Calculated properties

We ran PBEsol on Pd3Ag8 (C2/m) and found that its density of states within about 0.4 eV of the Fermi level is 0.267 states/eV per atom. We ran r2SCAN on the Mo_Pt defect in Cr3Si-type Nb3Pt (1 in 8) and found that its density of states within about 0.4 eV of the Fermi level is 0.935 states/eV per atom. Experiment gives Ni0.5Pt0.5 (alloy, Fm-3m) an ordered moment of 0.28 μB (for Ni, magnetic diffuse neutron scattering). When NiPt (C2/m) is calculated with HSE06, the density of states within about 0.4 eV of the Fermi level is 0.382 states/eV per atom, the spin polarisation near the Fermi level is -34.17 % and the largest spin moment on one atom is 1.207 μB. When the Sc_Ca defect in CaPt3Al2 (P6/mmm) (25% Sc) is calculated with r2SCAN (remark: doubtful), the density of states within about 0.4 eV of the Fermi level is 0.314 states/eV per atom. We ran PBEsol on Zn substituting for Al (site 3 of 5) in Mo2PtAl9 (R3) (1 in 36) and found that its density of states within about 0.4 eV of the Fermi level is 0.414 states/eV per atom. We ran r2SCAN+rVV10 on a neutral F interstitial in TaW2SnS8 (Imm2) (24-atom cell) (remark: doubtful: the cells may differ in a second way, such as a distortion that only some of them made, so their differences needn't come from the stated change) and found that its density of states within about 0.4 eV of the Fermi level is 0.094 states/eV per atom. When the Zr_Ca defect (12-fold site) in Ca3Cu (P4/mmm) (1 in 24) is calculated with r2SCAN, the density of states within about 0.4 eV of the Fermi level is 0.959 states/eV per atom. We ran BEEF-vdW on Fe3Co3PdNi9 (Pm) and found that its density of states within about 0.4 eV of the Fermi level is 1.028 states/eV per atom, its spin polarisation near the Fermi level is -64.34 % and its largest spin moment on one atom is 2.807 μB. When PtAg4 (I4/m) is calculated with SOGGA, the density of states within about 0.4 eV of the Fermi level is 0.300 states/eV per atom. We ran r2SCAN on Pt3Ge (I4/mcm) and found that its density of states within about 0.4 eV of the Fermi level is 0.349 states/eV per atom. We ran LDA on the Pt_Ir defect (site 1 of 3) in Ir5Al (Cmmm) (1 in 30) and found that its density of states within about 0.4 eV of the Fermi level is 0.872 states/eV per atom. We ran MS0 on Pd3NiGa4 (R3) and found that its density of states within about 0.4 eV of the Fermi level is 0.301 states/eV per atom.